First-principles data

compound & symmetry & case & method & remark & result & observed \\
\hline
triclinic Ge₂H₇N₃O₂ & P1̄ & - & DD-PBE0 & - & calculated bandgap 6.28 eV & - \\
monoclinic Hg₂Sn₄S₃Te₃ & Pm & at 2 GPa & DFT-PBEsol & doubtful: the gap is so narrow that the bands may be inverted & directional harmonic mean hole mass ⟨1/m_h*⟩⁻¹ 0.361 mₑ & - \\
tetragonal SnAl₂PbO₆ & P4/mmm & - & DFT-PBEsol & - & atomic volume 10.4 A^3/atom & - \\
tetragonal Pt₆TiCa & P4/mmm & - & DFT-r2SCAN & - & E_form -0.81 eV/atom & - \\
tetragonal CrSb₂O₆ & P4₂/mnm & - & PET-OMat-S (machine-learned potential) & - & elastic constant C44 87.20 GPa; Poisson's ratio ν_H in the Hill approximation 0.314; polycrystalline longitudinal sound velocity 6.518 km/s; v_t (polycrystal) 3.394 km/s; θ_D from elastic constants 492.3 K & - \\
tetragonal GaAuS₂ & P4₂/m & - & PET-OMat-S (machine-learned potential) & - & elastic constant C44 3.62 GPa; Poisson's ratio ν_H in the Hill approximation 0.230; polycrystalline longitudinal sound velocity 1.781 km/s; v_t (polycrystal) 1.055 km/s; θ_D from elastic constants 109.3 K & - \\
monoclinic Be₂Ge₂PSbAs₂ & Pm & P1 ordered phase, 50% dissimilar pairs & r2SCAN+rVV10 & doubtful: a label or description may not fit the structure that was computed & calculated bandgap 0.00 eV & - \\
tetragonal Pu₂SOF₂ & P4̄m2 & - & HSE12s & - & maximum local spin moment 4.541 μB & - \\
monoclinic Sn₃Te₄ & C2/m & at 4.5 GPa & DFT-PBEsol & - & atomic volume 28.9 A^3/atom & - \\
orthorhombic V₂NbSi & Ama2 & - & AM05 & - & calculated bandgap 0.00 eV & - \\
Ta11Mn & Cmmm & - & MACE-MPA-0 (machine-learned potential) & - & lowest zone-center optical phonon frequency (negative if imaginary) 78.88 cm-1 & - \\
monoclinic HgCs₂Se₂ & C2/m & - & HSEsol & - & calculated bandgap 2.44 eV & HgCs2Se2 (Pbam): band gap 2.9 eV (powder, diffuse reflectance) \\
rhombohedral Hg₃BeS₂Se₂ & R3m & - & PET-OMAD-S (machine-learned potential) & without LO-TO splitting & maximum zone-center phonon frequency (no LO-TO splitting) 536 cm-1 & - \\
tetragonal oxygen & P4₂/mnm & at 1.5 GPa & LDA+SOC & - & total magnetic moment per atom 1.00 Bohr magnetons per atom & - \\
MgHg2Zn3Te6 & Pmm2 & - & PET-OMat-S (machine-learned potential) & - & Hill shear modulus 16.69 GPa; Hill Young's modulus E_H 43.59 GPa; Poisson's ratio ν_H in the Hill approximation 0.306; polycrystalline longitudinal sound velocity 3.190 km/s; v_t (polycrystal) 1.686 km/s; θ_D from elastic constants 175.5 K & - \\
tetragonal PtSrGe₃ & I4mm & biaxial ε_∥ = -3%, (001) plane & DFT-r2SCAN & - & lattice strain perpendicular to the (001) planes 3.021 % & - \\
monoclinic C₂₄H₁₆N₂ & P2₁/c & - & DFT (LDA) & doubtful & m_e* 3.65 mₑ & - \\
hexagonal SnIn₂Ag₆Sb & P6̄m2 & - & SevenNet-0 (machine-learned potential) & - & elastic constant C44 3.67 GPa; Poisson's ratio ν_H in the Hill approximation 0.464 & - \\
trigonal Zn₂Mg₄Ba₃Sb₆ & P31m & uniaxial [112̄0] strain of -2.4%, laterally clamped & DFT-HSE06 & - & m_e* 0.30 mₑ & - \\
ilmenite-type CuVO3 & R-3 & +3% uniaxial strain along [0001] & DFT-PBEsol & - & strain energy per atom 3.784 meV atom⁻¹; applied uniaxial stress (σ > 0 for tension) 4.631 GPa & - \\
černýite (copper cadmium tin sulfide) & - & +1% axial strain in the [110] direction & DFT-r2SCAN & - & strain energy per atom 0.457 meV atom⁻¹; applied uniaxial stress (σ > 0 for tension) 0.757 GPa & - \\
MnTe & P42/mnm & - & DFT-PBEsol & not the ground state & density of electronic states g(E) within roughly 0.2 eV on either side of the Fermi level 0.534 states/eV per atom; spin polarisation near the Fermi level -55.54 %; maximum local spin moment 4.270 μB & MnTe (NiAs type, P63/mmc): ordered moment 5 μB (for Mn) \\
rhombohedral GdOH & R3̄m & biaxial ε_∥ = -1.5%, (0001) plane & MACE-MPA-0 (machine-learned potential) & - & strain energy per atom 3.954 meV atom⁻¹; direction-averaged in-plane stress σ_ip (positive for tension) -3.255 GPa & - \\
monoclinic Al₃Ga₅N₅As₃ & Pm & - & DFT-PBEsol & - & E_form -0.06 eV/atom & - \\